Computed values

Formula & Symmetry & System & Functional & Result & experiment \\
\hline
ordered OsGe$_{0.75}$Si$_{0.25}$ & R3, rhombohedral & - & r²SCAN & magnetic moment 0.0 μB/atom & - \\
Sr$_4$Si$_4$C$_3$ & P2$_1$, monoclinic & temperature: 400 & r²SCAN & lattice thermal conductivity in its best direction at 400 K by the Boltzmann equation in r2SCAN 0.88 W/(m K); mean lattice thermal conductivity with one isotope of each element at 400 K by the Boltzmann equation in r2SCAN 0.62 W/(m K); share of the heat-carrying phonons' scattering that is by four-phonon collisions at 400 K by the Boltzmann equation in r2SCAN 21.6 %; free path beyond which half of the heat is carried at 400 K by the Boltzmann equation in r2SCAN 6.1 nm; lattice thermal conductivity along a at 400 K by the Boltzmann equation in r2SCAN 0.88 W/(m K); lattice thermal conductivity along b at 400 K by the Boltzmann equation in r2SCAN 0.49 W/(m K) & - \\
AcZrNbO6 & P-31c & - & PBE0 & computed band gap 6.2 eV & - \\
Pd$_5$Ca & P6/mmm, hexagonal & - & r²SCAN & volume 18 Å³/atom & volume = 16.15 Å³/atom (diffraction) \\
OsHf & Pm$\bar{3}$m, cubic & - & r²SCAN & computed band gap 0.0 eV & - \\
BaCu3Te3 & P63/m & - & r²SCAN+rVV10 & bulk modulus 34 GPa & - \\
V$_4$Ta$_2$O$_9$ & P$\bar{3}$c1, trigonal & - & r²SCANh & volume 11 Å³/atom & - \\
Hf$_3$Ge & P4$_2$/n, tetragonal & - & r²SCAN, from the Fermi surface & mean plasma frequency 1.76 eV & - \\